DFT results

r2SCAN predicts that Cs2S3Ti (space group I4mm) has an E_form of -1.43 eV/atom.

r2SCAN gives K2Zn(CN)4 (space group Fd-3m) a net magnetic moment μ of 0.00 μB/atom.

r2SCAN gives AlBe2Nb2 (space group P4/mbm) a net magnetic moment μ of 0.00 μB/atom.

r²SCAN+D4 gives Bi2Te3Y2 (space group R-3m) a net magnetic moment μ of 0.00 μB/atom.

HSE06 gives BaN4Na2Ti2 (space group I41/acd) a calculated E_g^dir of 2.83 eV.

r²SCAN+rVV10 predicts that BiPoI (space group P3m1) has a lowest optical phonon frequency at Γ of 57 cm-1, a highest phonon frequency at Γ with the non-analytical term correction of 139 cm-1 and an average frequency ω_avg of the polar lattice vibrations of 61 cm-1.

PBEsol gives CsCl-type osmium monosilicide an electrical resistivity due to phonon scattering at 300 K along the least resistive direction of 4.23 uOhm cm, a ratio of the resistivity along the least conductive direction to that along the most conductive of 1.00, a phonon-limited electrical resistivity at 77 K from the Ziman formula of 0.68 uOhm cm, a temperature coefficient of the phonon-limited resistivity at 300 K of 0.37 % per K, a Drude transport lifetime τ_tr at T = 300 K of 30.1 fs and a DFT-PBEsol intraband plasma frequency of 6.20 eV.

the Bethe-Salpeter equation (on r²SCAN's bands) gives InAsO4·H2O (space group P-1) a total oscillator strength of the lowest bright exciton of 0.14 per nm³, a f_osc (first bright exciton, optimal polarization) of 0.4 per nm³, a lowest singlet exciton binding energy from the Bethe–Salpeter equation of 0.547 eV and an energy offset ΔE of the lowest optically bright exciton from the lowest singlet state of 0.000 meV.

r2SCAN predicts that CaHNbO4 (space group P21) has a calculated E_g^dir of 3.55 eV.

r2SCAN gives Ba2Mg17 (space group R-3m) a width of the energy window where the principal components of Re ε differ in sign of 0.00 eV, a CIELAB chroma of 0.00, a lightness L* of 91, a red–green coordinate a* of 0.00, a CIELAB b* of 0.00 and a lowest principal plasma energy of 3.17 eV.

r²SCAN, quasi-harmonic to first order predicts that HgO2Sr (space group R-3m) has a mean linear thermal expansion coefficient at 300 K from r2SCAN of 8.0 ppm/K, a mean linear CTE (300–1000 K, r2SCAN) of 9.0 ppm/K, an average Grüneisen parameter at 300 K (r2SCAN) of 0.76 and a (∂P/∂T)_V at 300 K (r2SCAN) of 1.32 MPa/K.

r2SCAN gives Al2BaIn2 (space group I4/mmm) an E_form of -0.39 eV/atom.

PBE predicts that Ge3Y5 (space group P63/mcm) has a volume of 25.3 Å^3/atom.

r2SCAN predicts that HfTaTc (space group P4/nmm) (remark: the magnetic order is undecided) has a net magnetic moment μ of 0.00 μB/atom.

r²SCAN+rVV10 predicts that RbAuCl2 (space group I-42m) has a modulus of rigidity (G) of 7.2 GPa and an elastic modulus of 18.9 GPa.

r²SCAN+D4 predicts that Mo2Nb2O11 (space group C2/m) (remark: without LO-TO splitting) has a top zone-centre optical mode of 1045 cm-1.

an independent-particle absorption spectrum (r²SCAN, shifted to HSE06's gap) gives RbS2Sc (space group R-3m) a refractive-index anisotropy at 589 nm of 0.161, a n at 589 nm of 2.36 and a calculated absorption onset relative to the band gap of 0.89 eV.

HSE06 predicts that CsLiO3Te (space group R3m) has a calculated E_g^dir of 4.82 eV.

r2SCAN gives CuMg2P3Sr2 (space group P63/mmc) a net magnetic moment μ of 0.00 μB/atom.

r2SCAN gives BeLi6O4 (space group P-43m) an E_form of -2.13 eV/atom.

r2SCAN predicts that calcium pyroniobate (Ca2Nb2O7) (space group P21) has a ρ of 4.49 g/cm3, a formation energy with respect to competing phases of -20 meV atom⁻¹ and a cohesive energy of 6.56 eV/atom. In experiments on it, the density is 4.39 g/cm³.

HSE06 predicts that CuTe2Y (space group P3m1) has a calculated E_gap of 1.28 eV. When CuTe2Y (low-temperature trigonal, P-3m1) is measured, the band gap is 0.6 eV (ceramic).

r²SCAN+rVV10 gives BrFOW (space group Immm) (remark: the magnetic order is undecided) a magnitude of the spin polarization at the Fermi level of 10 %.

r2SCAN gives Ga2N4TiZn (space group Pmn21) an E_form of -0.83 eV/atom.